* ordered PbS$_{0.5}$Se$_{0.5}$ (space group P4mm), (110) surface plane, thickness t = 12.3 Å: r²SCAN calculated band gap E$_g$ 1.59 eV [measured: bulk PbS0.5Se0.5 (alloy, Fm-3m): band gap = 0.33 eV (300 K)]
* CaF2-type CoSi$_2$, neutral Co-on-Si antisite defect (Co$_{Si}$), cobalt-rich, 24 atoms/cell: GGA-PBEsol E$_f$ 0.40 eV
* ordered Hf$_{0.75}$Zr$_{0.25}$S$_2$, two-dimensional structure: r²SCAN length of lattice vector a 3.652 Å, b 12.65 Å, avg. NN distance r$_{NN}$ 2.542 Å, thickness excluding van der Waals radii 2.874 Å, average distance from S to its 3 nearest neighbors 2.548 Å
* ordered Cs$_{0.25}$Rb$_{0.75}$Cl (space group Im-3m): GGA-PBEsol calculated band gap E$_g$ 4.92 eV
* chalcopyrite As$_2$CdSi: SevenNet-0 (machine-learned potential) bulk modulus K 58 GPa
* ordered W$_{0.5}$Mo$_{0.5}$Se$_2$ (space group Pmmn), two-dimensional structure, 2-layer slab: DFT-LDA IP 5.31 eV
* As$_2$Te$_3$ (space group C2/m), two-dimensional structure, layer count 1: optB88-vdW IP 4.80 eV
* CuSeO4 (space group Cmcm): PBE+U largest on-site spin moment 0.743 μB [measured: CuSeO4 (Pnma): ordered moment = 0.9 μB (for Cu, give or take 0.1, at 7.2 K, by neutron diffraction, on a powder)]
* PbSnSTe (space group R3m), (11-20) surface, 6.6 Å film: MACE-MPA-0 (machine-learned potential) surface formation energy 0.32 J m⁻²
* ordered Sb$_2$S$_{1.5}$Te$_{1.5}$ (space group Cm), two-dimensional structure, 2-layer slab: PBE+D3(BJ) E$_{vac}$ − E$_{CBM}$ 4.59 eV
* In3PAs2 (space group P3m1): HSEsol calculated lowest direct band-gap energy E$_{dir}$ 0.636 eV [measured: In3PAs2 (alloy, F-43m): band gap = 0.7 eV (0 K, transmission edge and photoluminescence)]
* tetragonal SrTiO3 (space group I4/mcm): r²SCAN calculated band gap E$_g$ 2.28 eV [measured: band gap = 3.25 eV (perovskite, single crystal, 8 K, time-gated photoluminescence)]